AgP2VS6 (P2/c, monoclinic) by rev-vdW-DF2 -> net magnetic moment μ 0.18 μB/atom
RuCa3O6 (C2/m, monoclinic), in the Ba3RuO6 lattice by GAM -> net magnetic moment μ 0.20 μB/atom
Sn2Ru5Si (I4/mmm, tetragonal) by DFT (r2SCAN) (remark: doubtful: it relaxed to a cell whose proportions differ from the given one's by over 8%) -> net magnetic moment μ 0.42 μB/atom
Ti2NiAl3 (R-3m), on the lattice of Hf2NiAl3 by DFT (PBEsol) -> net magnetic moment μ 0.08 μB/atom
Ba2OsP2 (I4/mmm), at 4 GPa by DFT (LDA) -> net magnetic moment μ 0.05 μB/atom
PdUSb2 (P4/nmm, tetragonal), +1% (001) biaxial strain by DFT (r2SCAN) -> net magnetic moment μ 0.00 μB/atom
Pt2MnSe6 (C2/m, monoclinic), magnetic ordering: ferromagnetic by DFT (LDA) -> net magnetic moment μ 0.33 μB/atom
Ni3Co (I4/mmm, tetragonal), in the PtNi3 lattice by DFT (PBEsol) -> net magnetic moment μ 0.95 μB/atom; vs observed: unstrained Ni3Co (alloy, Fm-3m): saturation moment per atom = 0.9625 μB (magnetic induction)
NiPt4Fe4Mn (P4mm, tetragonal) by MS1 -> net magnetic moment μ 1.79 μB/atom
AuFe (R-3m, rhombohedral), AFM stacking of FM (11-20) layers by DFT (PBEsol) -> net magnetic moment μ 0.00 μB/atom
Pu2O2S (plutonium(III) oxysulfide) (P-3m1, trigonal), +0.8% [0001] uniaxial strain by DFT (PBEsol) -> net magnetic moment μ 2.00 μB/atom
rock-salt neptunium bismuthide by DFT (PBEsol) -> net magnetic moment μ 1.99 μB/atom
Cu2PtMn (P4/mmm, tetragonal), pressurized to 7.5 GPa by mTASK -> net magnetic moment μ 1.18 μB/atom
MnSrSb2 (P4/nmm, tetragonal) by hybrid DFT (HSE06) -> net magnetic moment μ 0.00 μB/atom
Pd7Co2 (P-31m, trigonal) by DFT (r2SCAN) -> net magnetic moment μ 0.72 μB/atom
CuCe2O4 (I4/mmm, tetragonal) by LDA (VWN) -> net magnetic moment μ 0.17 μB/atom